Computed values

Crystal, Symmetry, Case, experiment, Theory, Remark, Result
tetragonal Cs2HfLi2O4, P4_2/mcm, (0 0 1)-oriented surface, -, DFT-r2SCAN, -, surface energy σ 0.1 J/m^2
SnGe3O8, Immm, (010) surface, -, DFT-r2SCAN, -, valence band maximum below the vacuum level 7.7 eV
tetragonal Hg2PdPt, I4/mmm, -, -, "phonons alone in r2SCAN, at 300 K", -, "electron λ_mfp (300 K, r2SCAN) 30.5 nm"
Li7MgCu4Si4, P-43m, -, -, DFT-r2SCAN, -, theoretical bandgap energy 0.0 eV
monoclinic C40Si39Ti, Pm, (1 0 -3)-oriented surface, -, DFT-r2SCAN, may be polar, surface energy σ 3.4 J/m^2
trigonal Ge2HfN4, P-3m1, -, -, DFT-r2SCAN, -, theoretical bandgap energy 1.7 eV
MgO, Fm-3m, -, "highest zone-centre phonon = 401 cm⁻¹ (rocksalt, powder, IR absorption)", "PBEsol, harmonic", -, "softest optical mode frequency at q = 0 in GGA-PBEsol (negative if unstable) 387 cm-1; ω_max(Γ) (PBEsol, no NAC) 387 cm-1; PBEsol frequency of the softest cell-doubling mode (negative values denote imaginary modes) 271 cm-1; PBEsol frequency of the most unstable phonon mode (negative, or 0 if no mode is unstable) 0 cm-1; upper edge of the PBEsol phonon spectrum 692 cm-1; average phonon wavenumber in GGA-PBEsol 388 cm-1"
orthorhombic F5In2NZn, Pmn2_1, -, -, r2SCAN+rVV10, -, ΔEf -2.1 eV/atom
monoclinic Cu3In2CmO6, C2/m, "temperature: 300, grain: 50", -, DFT-HSE06, without scattering by spins, "κL along the highest-κL direction (BTE, HSE06, 300 K) 9.22 W/m·K; orientation-averaged phonon thermal conductivity at room temperature excluding phonon-isotope scattering (BTE with the HSE06 hybrid functional) 7.59 W/m·K; HSE06 lattice thermal conductivity in the a direction at room temperature from the phonon BTE 7.11 W/m·K; HSE06-BTE κl ∥ b at room temperature 6.35 W/m·K; lattice thermal cond. κ_latt ∥ c (T = 300 K, HSE06, Boltzmann eq.) 8.67 W/m·K"
triclinic HfO8Zr3, P1, -, -, DD-RSH-CAM with spin-orbit coupling, -, theoretical lowest direct band-to-band transition energy minus band gap in DD-RSH-CAM 0.23 eV
rhombohedral Ga2N2Zn, R-3m, -, -, DFT-r2SCAN, -, magnetization M 0.0 μB/atom
wurtzite GaN, -, temperature: 300, "thermal conductivity = 2 W/(cm K) (single crystal, 1e+18 carriers per cm³, in the basal plane, 298 K, n-type, laser flash)", DFT-r2SCAN, -, "lattice thermal conductivity along the most conductive direction at room temperature (BTE, r2SCAN) 232.21 W/m·K; directionally averaged lattice thermal conductivity κl at room temperature for a monoisotopic composition (Peierls–Boltzmann equation, r2SCAN) 314.34 W/m·K; four-phonon scattering fraction for heat-carrying modes at room temperature from the Boltzmann transport equation with r2SCAN 6.0 %; phonon MFP at 50% of cumulative κL at room temperature from the Boltzmann transport equation with r2SCAN 357.8 nm; κph,a (300 K, r2SCAN BTE) 229.73 W/m·K; κph(300 K) parallel to b from the Peierls–Boltzmann equation at the r²SCAN level 229.73 W/m·K"
NdBiTe, P4/nmm, -, -, r2SCAN+rVV10, -, B0 61 GPa
CuScGaF7, P-1, -, -, r2SCAN+D4, -, ΔEf -3.1 eV/atom
orthorhombic SZn, Pnma, -, SZn (phase not stated): density = 4.08 g/cm³ (CVD), r2SCAN+D4, -, ρ 3.94 g/cm³; energy relative to the most stable decomposition products 124 meV atom⁻¹
trigonal Cl2MgS2Se4Sn3, P-3m1, -, -, r2SCAN+rVV10, -, B0 30 GPa
rhombohedral HgNa4P2, R-3m, -, volume = 26.32 Å³/atom (diffraction), HSE06+D3, -, V/N 24 Å³/atom
rhombohedral Nb3O6Ta, R-3, "temperature: 300, grain: 50, mass of: Nb, mass: 181.0", -, "Boltzmann equation in r2SCAN, with Nb's mass set to 181", -, "κl,avg (300 K, BTE, r2SCAN, mass of one element modified) 13.96 W/m·K; largest eigenvalue of κ_lat (r2SCAN, phonon BTE, T = 300 K, one element's mass altered) 14.72 W/m·K; κ_lat along the lowest-conductivity axis (T = 300 K, BTE, r²SCAN, mass of one atomic species changed) 13.58 W/m·K; lattice thermal conductivity anisotropy κ_max/κ_min at room temperature with one element's mass changed (BTE, r2SCAN) 1.08; direction-averaged κL at room temperature without isotope scattering (r2SCAN phonon BTE, modified atomic mass for one element) 13.97 W/m·K; mean phonon Γ/ω at room temperature (r2SCAN BTE, atomic mass of one species altered) 0.77 %"
orthorhombic AcBi2, Cmce, -, -, r2SCAN+rVV10, -, ΔEf -0.9 eV/atom
rhombohedral Ge2In7P7, R3m, (11-20)-oriented surface, -, r2SCAN+rVV10, -, surface energy σ 0.8 J/m^2
triclinic Mn4S7Sb2, P-1, -, -, r2SCAN+rVV10, -, V/N 20 Å³/atom
Zr3W4N12, P4/nbm, (111) surface, -, DFT-r2SCAN, -, valence band maximum below the vacuum level 4.8 eV
Tl2Sb2O(PO4)2, P21/c, -, -, DFT-PBEsol, -, B0 16 GPa
tetragonal BeGeLi2S4, I-4, "temperature: 300, grain: 20", -, DFT-HSE06, -, "lattice thermal cond. κ_latt ∥ c (T = 300 K, HSE06, Boltzmann eq.) 16.55 W/m·K"